Computed values

FeNiB in Amm2, Pd substituting for Ni (site 2 of 3), 1 in 8; r²SCAN; density of states within about 0.4 eV of the Fermi level: 0.576 states/eV per atom; spin polarisation near the Fermi level: -51.41 %; net spin moment of the cell: 21.31 μB; largest spin moment on one atom: 2.572 μB
PbSnTe2 in P4/mmm, (110) surface, 19.4 Å film; PW91; ionization energy: 4.40 eV
HfPbSi4N8 in R3m, rhombohedral; PET-MAD-S 1.6 (machine-learned potential); elastic constant C44: 81.13 GPa; highest zone-centre vibration of the computed cell: 933.9 cm⁻¹; energy of mixing from HfSi2N4 and PbSi2N4 in the R3m structure: 38.83 meV/atom
SnGe2Se2Te in P3m1, (11-20) surface, 6.2 Å film; r²SCAN; calculated smallest direct gap: 1.105 eV
Zr2TaNb5N5 in Pmm2, orthorhombic, neutral vacant N site (Va_N) (site 4 of 5), 26 atoms per supercell; r²SCAN; mean outward shift of the defect site's first shell of neighbours: 0.004 Å; largest shift of a host atom: 0.081 Å
In2S3 in R-3c; HSE06@PBE; calculated band gap: 1.09 eV; vs measured: In2S3 (beta, tetragonal, I41/amd): band gap = 2.0 eV (single crystal, optical absorption)
InGaTe2 in P63mc, hexagonal, two-dimensional structure, 2L; HSE03 (remark: doubtful); electron affinity: 3.91 eV
lutetium niobate in Cmmm, orthorhombic; MACE-MPA-0 (machine-learned potential); volume: 13.1 Å³/atom